Computed values

Compound  Space group  Case  Method  Remark  Result  lab value
Br6GeMg  -  nanosheet  DFT (r2SCAN)  -  ionization potential (IP) 7.48 eV  -
cubic strontium difluoride  -  -  PET-OMat-S (machine-learned potential)  -  V/N 16.8 Å³ per atom  volume = 15.54 Å³/atom (diffraction)
MoNb3S8  P-6m2  -  TPSS  -  highest spin magnetic moment among all atomic sites 0.003 Bohr magnetons  -
Cs3Rb2Br2I3  I4/mmm  -  DFT (PBEsol)  -  elastic modulus C13 3.04 GPa; elastic modulus C33 27.06 GPa; elastic modulus C44 2.64 GPa  -
D022 Pt3V  I4/mmm  uniaxial strain ε = -3% along [110]  MEAM (force field)  -  strain energy per atom 11.71 meV per atom; tension-positive uniaxial stress -9.104 GPa  -
MoTi3  Fm-3m  -  DFT (PBEsol)  -  electronic DOS in a window of about ±0.2 eV centered on the Fermi energy 2.087 states/eV per atom; Fermi velocity averaged over the Fermi surface 2.988 10⁵ m/s; highest spin magnetic moment among all atomic sites 0.001 Bohr magnetons  -
In2GaAl3N6  Cm  -1.6% uniaxial strain along [010]  DFT (PBEsol)  -  a-axis lattice constant 11.96 Å; b lattice parameter 3.197 Å; lattice constant c 7.835 Å; crystal density 5.323 g/cm3; average nearest-neighbor distance 1.936 Å; shortest In–X distance (X in the first shell) 2.083 Å  -
tetragonal scheelite bismuth orthovanadate  -  initially I41/a  DFT (PBE)  -  a-axis lattice constant 5.171 Å; lattice constant c 11.77 Å; crystal density 6.837 g/cm3; average nearest-neighbor distance 1.859 Å; minimum nearest-neighbour distance for Bi 2.453 Å  a = 5.147, c = 11.722 Å (tetragonal scheelite type); BiVO4 (pucherite, Pbcn): density = 6.63 g/cm³ (calculated from unit cell, X-ray)
As3BGa2  P3m1  -  DFT (PBE)  -  a-axis lattice constant 3.851 Å; lattice constant c 9.533 Å; crystal density 5.086 g/cm3; average nearest-neighbor distance 2.285 Å  -
delta1-molybdenum mononitride  -  -  DFT (r2SCAN)  -  electronic DOS in a window of about ±0.2 eV centered on the Fermi energy 0.533 states/eV per atom; Fermi velocity averaged over the Fermi surface 6.438 10⁵ m/s  -
BaSrRu2O6  Imm2  -  DFT (PBEsol)  -  V/N 12.3 Å³ per atom  -
Pb2Si6CGe7  P3m1  at 0.5 GPa  DFT (PBEsol)  -  computed energy gap 0.00 eV  -
TaZn2  Fd-3m  under uniaxial strain of +1% in the [111] direction, other dimensions fixed  DFT (PBE)  -  DOS(EF) 0.398 states/eV per atom; strain energy per atom 1.018 meV per atom; tension-positive uniaxial stress 2.687 GPa  -
AlAs2B5N4  Cm  in the AlB5N4P2 lattice  DFT (PBEsol)  -  average nearest-neighbor distance 1.523 Å; As-site bond distance averaged over the first neighbor shell 1.961 Å  -
Pb2S3Se3Sn4  P2/m  -  DFT (PBE)  doubtful: it includes the strain energy of another functional's geometry  formation energy from the elements -0.42 eV per atom  -
AlAsB2N2  Cm  -  rVV10  -  conduction-band effective mass 0.48 m₀  -
Cu2O2Sr  I41/amd  -1% biaxial strain parallel to (110)  DFT (PBE)  -  V/N 15.1 Å³ per atom  -
ordered Ge0.1Si0.9  R3m  +3% biaxial (0001) strain at constant perpendicular cell length  GFN1-xTB (tight binding)  -  conduction-band effective mass 0.38 m₀  -
AlGa5N6  Cm  +1.5% biaxial strain parallel to (001)  PET-OMAD-S+D3(BJ) (machine-learned potential)  -  strain energy per atom 5.243 meV per atom; ⟨σ∥⟩ (tension positive) 4.995 GPa  -
4H-carborundum  -  -1.6% biaxial strain parallel to (0001)  DFT (PBE)  -  strain energy per atom 10.20 meV per atom; ⟨σ∥⟩ (tension positive) -9.949 GPa  -
ordered W0.5Mo0.5O2  Cmmm  -  MACE-MPA-0 (machine-learned potential)  doubtful: it relaxed to a cell whose proportions differ from the given one's by over 8%  V/N 12.6 Å³ per atom  -
MgAg2In  Fm-3m  -  DFT (PBEsol)  -  formation energy from the elements -0.19 eV per atom  -
NiO  Fm-3m  -  DFT (r2SCAN)  doubtful  V/N 8.7 Å³ per atom  volume = 9.11 Å³/atom (diffraction)
CdMg2O4Zn  C2/m  -2% biaxial strain parallel to (100)  DFT (r2SCAN)  -  computed smallest valence-to-conduction band gap at the same k-point 2.116 eV  -
Hf2N6NbTi3  C2/m  -  DFT (r2SCAN)  -  a-axis lattice constant 16.06 Å; b lattice parameter 3.100 Å; lattice constant c 5.350 Å; crystal density 8.954 g/cm3; average nearest-neighbor distance 2.168 Å; angle β between the conventional lattice vectors a and c 109.3 °  -
ScAlO3 (scandium orthoaluminate)  Imma  -  DFT (PBEsol)  -  formation energy from the elements -3.32 eV per atom  -
AlIn2P3  I-4m2  in the In2AlAs3 lattice  DFT (r2SCAN)  -  polycrystalline shear modulus in the Voigt-Reuss-Hill approximation 36.96 GPa; Young's modulus E in the Hill approximation 87.35 GPa; elastic modulus C11 101.1 GPa; elastic modulus C12 8.83 GPa; elastic modulus C13 27.86 GPa  -
SnSiO4  C2  on the lattice of GeSiO4  DFT (r2SCAN)  -  computed energy gap 3.21 eV  -
Br5CdClCs2Sn  Amm2  -  DFT (PBEsol)  -  conduction-band effective mass 0.28 m₀  -
Zn2STe  R3m  +1.5% uniaxial strain along [0001]  Stillinger-Weber (force field)  without LO-TO splitting  top zone-centre optical mode 417 cm⁻¹  -
O2PtS2Sr2  Imm2  P = 3 GPa  DFT (PBE)  doubtful  electronic DOS in a window of about ±0.2 eV centered on the Fermi energy 0.115 states/eV per atom  -
GeHf2O8Si  I-4  -  HSE06@PBE  -  computed energy gap 6.59 eV  -